Calculated properties

AgGaGeSe₄ (I4̄, tetragonal), +2.4% strain applied along the [100] axis / HSE06 / calculated lowest direct band-gap energy E_dir 2.222 eV / E_strain 1.496 meV/atom / σ_uniaxial (tensile > 0) 0.779 GPa; vs measured: unstrained Ag0.5Ga0.5Ge0.5Se2 (alloy, I-42d): band gap 1.86 eV
Ba₂AuP (Fm3̄m, cubic) / WC / calculated lowest direct band-gap energy E_dir 0.799 eV
Na2ScSbS4 (P2/m), on the lattice of Na2ScSbSe4 / PBEsol / calculated lowest direct band-gap energy E_dir 1.468 eV
aluminum phosphide (P4₂/mnm, tetragonal), under biaxial strain of +1.5% in the (100) plane, other dimensions fixed / RS-DDH / calculated lowest direct band-gap energy E_dir 2.490 eV; vs measured: unstrained AlP (F-43m): smallest direct gap 3.56 eV (300 K)
LaInS₂ (R3̄m, rhombohedral) / HSE12 / calculated lowest direct band-gap energy E_dir 0.775 eV
In₂GaN₃ (Cmc2₁, orthorhombic) / r2SCAN / calculated lowest direct band-gap energy E_dir 0.503 eV
K₂TeBr₄I₂ (I4/m, tetragonal) / TPSSh / calculated lowest direct band-gap energy E_dir 2.733 eV
calcium orthogermanate (Pbam, orthorhombic) / DD-RSH-CAM / calculated lowest direct band-gap energy E_dir 6.336 eV
ilmenite-type zinc metasilicate (R3̄, rhombohedral) / r2SCANh / calculated lowest direct band-gap energy E_dir 5.901 eV
MgZn₃O₄ (Cmmm, orthorhombic), -2.4% strain applied along the [100] axis / TASK / calculated lowest direct band-gap energy E_dir 2.938 eV; vs measured: MgZn3O4 (alloy, P63mc): band gap 3.83 eV (film, optical absorption)
MgCu₂SiS₄ (I4̄2m, tetragonal), under biaxial strain of +2.25% in the (001) plane, other dimensions fixed / r2SCAN+D3(BJ) / calculated lowest direct band-gap energy E_dir 1.957 eV; vs measured: unstrained MgCu2SiS4 (Pmn21): band gap 3.2 eV (powder, UV/Vis/NIR diffuse reflectance)
ZrSn₂S₂Se₄ (P3m1, trigonal) / r2SCAN+rVV10 / calculated lowest direct band-gap energy E_dir 1.225 eV
Hf₂N₂Se (P6₃/mmc, hexagonal) / LDA / calculated lowest direct band-gap energy E_dir 1.739 eV
Cd4Bi6O13 (Amm2) / HSE06 / calculated lowest direct band-gap energy E_dir 2.814 eV
lanthanum diselenide (Immm, orthorhombic), ε_biax = +0.75% in the (010) plane / r2SCAN0+SOC / calculated lowest direct band-gap energy E_dir 2.949 eV / E_strain 0.910 meV/atom / average of the two in-plane principal stresses (tension taken as positive) 0.648 GPa
lead dioxide (I4/m, tetragonal), -3% strain applied along the [110] axis / HSE06 / calculated lowest direct band-gap energy E_dir 1.659 eV / E_strain 2.411 meV/atom / σ_uniaxial (tensile > 0) -1.346 GPa